| compound | space group | case | method | remark | result | lab value |
|---|---|---|---|---|---|---|
| CuCrO2 | Cmcm, no. 63 | 3 GPa | MACE-MPA-0+D3(BJ) (machine-learned potential) | doubtful: it relaxed to a cell whose proportions differ from the given one's by over 8% | volume 11.0 Å³/atom | CuCrO2 (R-3m) at ambient pressure: volume = 10.91 Å³/atom (diffraction) |
| NaZnSb | P-6m2, no. 187 | - | HSE | - | formation energy -0.34 eV/atom | - |
| In3Ga2P4Sb | R3m, no. 160 | (0001) plane strained biaxially by +1.6%, remaining dimensions unchanged | PET-OMAD-S (machine-learned potential) | - | energy relative to the unstrained cell 5.465 meV/atom; mean in-plane stress, positive in tension 2.116 GPa | - |
| La3Ga2 | I4/mmm, no. 139 | - | r²SCAN+SOC | - | formation energy -0.47 eV/atom | - |